compound  symmetry  functional  remark  εs  experiment
ordered Mg₀.₅Zn₀.₅Se  Pmn2₁  r2SCAN and r2SCAN+rVV10  -  8  -
La₂ZrO₅ (lanthanum zirconium oxide)  Pnma  r2SCAN meta-GGA  -  25  -
cubic spinel zinc germanate  Fd3̄m  r2SCAN meta-GGA  -  12  Zn2GeO4 (R-3): static permittivity = 7.02 (polycrystal, infrared dispersion analysis)
Zr₃Pd₄Sb₄ (zirconium palladium antimonide)  I4̄2m  r2SCAN meta-GGA  -  20  -
ZnMnSn2O6  R3  r2SCAN+U and HSE06  -  13  -
ScWN₃ (scandium tungsten nitride)  P2₁/m  r2SCAN meta-GGA  -  20  -
Ag₃SbS₄  Pmn2₁  r2SCAN meta-GGA  -  10  -
LiEuAsS₃  P2₁/c  PBEsol+U  -  13  -
β-copper iodide  P3̄m1  r2SCAN and r2SCAN+rVV10  -  7  CuI (F-43m): static permittivity = 6.5 (experimental value quoted from Hanson et al.)
RbHf₂Br₉ (rubidium hafnium bromide)  P2/c  r2SCAN and r2SCAN+rVV10  -  7  -
Lu₅Y₁₁O₂₄ (lutetium yttrium oxide)  P1  r2SCAN meta-GGA  -  13  -
SrW₂O₆ (strontium tungsten oxide)  C2/m  r2SCAN+U and HSE06  -  14  -
Bi₂FeF₈ (bismuth iron fluoride)  C2/m  r2SCAN+U and HSE06  -  18  -
NiGeF₆  P3̄1c  r2SCAN+U and HSE06  -  5  -
demicheleite-(Br) (bismuth sulfobromide)  -  r2SCAN and r2SCAN+rVV10  -  35  -
Al₄VO₇ (aluminum vanadium oxide)  Cmcm  r2SCAN+U and HSE06  -  6  -
AgScS2  P-3m1  r2SCAN meta-GGA  -  25  -
Sr₃IrO₆ (strontium iridium oxide)  P2₁/c  r2SCAN and HSE06  -  16  -
Ba₃AsN  C2/m  r2SCAN and r2SCAN+rVV10  has imaginary modes  38  -
double perovskite Sr₂CaWO₆  P2₁/c  r2SCAN meta-GGA  -  20  -
chromic sulfate (Cr₂(SO₄)₃)  R3̄  r2SCAN+U and HSE06  -  6  -
melilite-type Ba₂MnSi₂O₇  -  r2SCAN+U and HSE06  -  8  -
BiMnS2Cl  Pnma  r2SCAN and PBEsol+U  -  26  -
BaLa₂WO₇ (barium lanthanum tungsten oxide)  P2₁/c  r2SCAN meta-GGA  -  28  -